First-principles data

Crystal, Space group, Case, Functional, Remark, Highest-frequency Γ mode without LO–TO splitting [cm-1], experiment
AlBa2Ga, R3m, -, HSE06+D3(BJ), without LO-TO splitting, 315, -
CuSn3Sr2, Cm, -, DFT (PBEsol), without LO-TO splitting, 174, -
AlLaSi, I41md, -, PET-OMAD-S (machine-learned potential), without LO-TO splitting, 412, "highest zone-centre phonon 422 cm⁻¹ (body-centered tetragonal, LaPtGe-type, single crystal, 300 K, polarized Raman spectroscopy)"
AgBiI6In2, R3, -, AM05, without LO-TO splitting, 120, -
CH2N4, P1, -, HSE06+D3(BJ), without LO-TO splitting, 3306, -
MgPt5, P4/mmm, using the Pt5Ag cell parameters, DFT (PBEsol), without LO-TO splitting, 288, -
magnesium thioindate, P-42m, using the MgIn2Se4 cell parameters, DFT (r2SCAN), without LO-TO splitting, 295, -
O8TiZn6, Fm-3m, +0.75% uniaxial deformation along [111], DFT (r2SCAN), without LO-TO splitting, 630, -
rhenium ditelluride, P63/mmc, -, rVV10, without LO-TO splitting, 207, -
stannite-type CuInS4Zn2, -, "[110] axis strained by +2.4%, remaining dimensions unchanged", PET-MAD-S 1.6 (machine-learned potential), without LO-TO splitting, 318, -
Hf2PtS6, P-3m1, -, MACE-MPA-0+D3(BJ) (machine-learned potential), without LO-TO splitting, 337, -
mercury(II) fluoride, Pnma, -, PET-MAD-S 1.6 (machine-learned potential), without LO-TO splitting, 374, -
Al2CuTa, P4/mmm, -, PET-OMAD-S (machine-learned potential), without LO-TO splitting, 363, -
graphite (C), P63/mmc, +3.6% shear strain between [11-20] and [0001], r2SCAN+rVV10, doubtful: the differences between the cells may be largely numerical noise or rounding; without LO-TO splitting, 1610, "unstrained C (graphite, P63/mmc): highest zone-centre phonon 1588 cm⁻¹ (E1u infrared-active mode, infrared spectroscopy)"
Al3Ge2RhZr3, P-62m, -, DFT (PBEsol), without LO-TO splitting, 381, -
Mn3Te4, R-3m, -, rVV10, without LO-TO splitting, 187, -
Ta2WRu3, Amm2, -, DFT (PBEsol), without LO-TO splitting, 249, -
Br2IK, R-3m, -, DFT (PBEsol), without LO-TO splitting, 170, -
MgHfSiO5, Cc, at 4 GPa, DFT (PBEsol), without LO-TO splitting, 995, -
Ag3VSSe3, R3m, -, DFT-LDA, without LO-TO splitting, 397, -
In4BAs3Sb2, Cm, -, DFT (PBEsol), without LO-TO splitting, 567, -
Cl2MnO2Sr2, I4/mmm, "[001] axis strained by +1.6%, remaining dimensions unchanged", DFT (r2SCAN), without LO-TO splitting, 491, -
AlB2-type vanadium diboride, P6/mmm, shear strain of +1.5% between the [0001] and [1-100] directions, hybrid DFT (HSE06), without LO-TO splitting, 958, -
TaCo2As2, P-3m1, -, DFT (PBEsol), without LO-TO splitting, 324, -
Al3AsPSb, C222, -3% uniaxial deformation along [010], DFT (r2SCAN), without LO-TO splitting, 404, -
B2NP, P-4m2, "(110) biaxial strain, ε = -3%", DFT (r2SCAN), without LO-TO splitting, 1030, -
La2SiO5, I41/amd, -, DFT (PBEsol), without LO-TO splitting, 844, -
Cu2Na, Fd-3m, -, hybrid DFT (HSE06), without LO-TO splitting, 222, -
NNbO2Sr, I4cm, -0.5% uniaxial deformation along [110], SevenNet-l3i5+D3(BJ) (machine-learned potential), without LO-TO splitting, 891, -
Ge5Sn, Imm2, "+4.5% biaxial strain in (010), no Poisson relaxation", DFT (PBEsol), without LO-TO splitting, 246, -
Fe2Ge2La, I4/mmm, -0.8% uniaxial deformation along [100], DFT (r2SCAN), without LO-TO splitting, 320, -
AlCuRh2, Fm-3m, -, HSEsol, without LO-TO splitting, 313, -